[HSE06] RhPd4 (space group R-3m), (10-11) surface, 9.4 Å film: calculated band gap = 0.00 eV
[AM05] Tl2MgSiSe4 (space group I-42m, no. 121): electron effective mass = 0.30 m_e
[MACE-MPA-0 (machine-learned potential)] MnWVTi (space group F-43m, no. 216): lowest optical phonon at the zone centre (negative if imaginary) = 155.6 cm⁻¹
[LDA] BiLaO4(001) surface (space group C2/c, no. 15), 8.3 Å film: electron affinity = 5.23 eV
[PBEsol] NiCo2TiSi2 (space group P21/m, no. 11), neutral cobalt on the nickel site, 24-atom cell, from the pure elements: formation energy = 0.05 eV
[PBEsol] Al3CuIr2Ru2(10-10) surface (space group R-3m, no. 166), 4.9 Å film: calculated band gap = 0.00 eV
[PBEsol] Sn2NiMg(100) surface (space group Cmmm, no. 65), 6.9 Å film: work function = 4.25 eV
[r²SCAN+D3(BJ)] WNb2TaS8 (space group R3m, no. 160), bromine on the sulfur site (site 5 of 8), 1 in 24: lattice constant a = 3.291 Å, lattice constant c = 73.25 Å, mean distance from the doped site to its 3 nearest neighbours = 2.659 Å, change in volume per atom = 0.722 %
[HSE06] BiAgMg(110) surface (space group F-43m, no. 216), 21.1 Å film: density of states within about 0.2 eV of the Fermi level = 0.134 states/eV per atom
[r²SCAN] Co2Ir(11-20) surface (space group P-6m2, no. 187), 7.8 Å film (remark: not the ground state): surface energy = 2.53 J/m2
[r²SCAN] Sn2Si5C6Ge (space group P1, no. 1), neutral germanium on the silicon site (site 3 of 5), 28-atom cell: mean outward shift of the defect site's first shell of neighbours = 0.070 Å, largest shift of a host atom = 0.078 Å
[optB88-vdW] Sn3TaS4Se4 (space group P2/m, no. 10), iodine on the selenium site (next to 3 Sn), 1 in 8 (remark: doubtful: it includes the strain energy of another functional's geometry): substitution energy = -0.41 eV
[PBEsol] YCuSi (space group Pmmm), neutral Y vacancy (next to 4 Cu and 8 Si), 24-atom cell, from the pure elements: formation energy = 4.61 eV
[r²SCAN] ZnCuSn2O6 (space group R3) (remark: doubtful: the cell and its end members may not have kept one structure): energy of mixing from ZnSnO3 and CuSnO3 in the R-3 structure = 6.387 meV/atom
[HSE12] Hf6CN (space group P312): density of states within about 0.4 eV of the Fermi level = 0.354 states/eV per atom
[LDA] WNbS4 (space group P-6m2): density of states within about 0.4 eV of the Fermi level = 0.378 states/eV per atom
[WC] AuPt2Ba6(10-10) surface (space group P-31m, no. 162), 13.7 Å film: work function = 1.10 eV
[r²SCAN] Nb5Se4 (space group I4/m, no. 87), lithium on the niobium site (7-fold site), 1 in 15: substitution energy = -0.95 eV
[r²SCAN] FeCoPdNi (space group P4mm), Mn substituting for Fe, 1 in 8: density of states within about 0.4 eV of the Fermi level = 0.754 states/eV per atom, spin polarisation near the Fermi level = -61.74 %, net spin moment of the cell = 49.3 μB, largest spin moment on one atom = 3.825 μB
[LDA] Pb2K2AsSb(11-20) surface (space group P3m1, no. 156), 6.6 Å film: electron affinity = 3.17 eV
[r²SCAN] PtRb4As2(11-20) surface (space group R-3m, no. 166), 8.7 Å film: mean distance to the nearest neighbour = 2.948 Å, distance between the film's outermost nuclei = 5.798 Å, shortest distance between two atoms = 2.327 Å
[HSE06] orthorhombic strontium stannate (space group Pnma, no. 62): calculated band gap = 3.60 eV [experiment: optical gap = 4.1 eV (roughly, an indirect gap, at an unstated temperature)]
[PET-MAD-S 1.6 (machine-learned potential)] Hf2AgLiSc2Se8 (space group Imm2, no. 44): bulk modulus = 55 GPa
[PBEsol] In3ZnPd4Ba2 (space group C222, no. 21), neutral barium monovacancy, 30-atom cell, from the pure elements: formation energy = 2.89 eV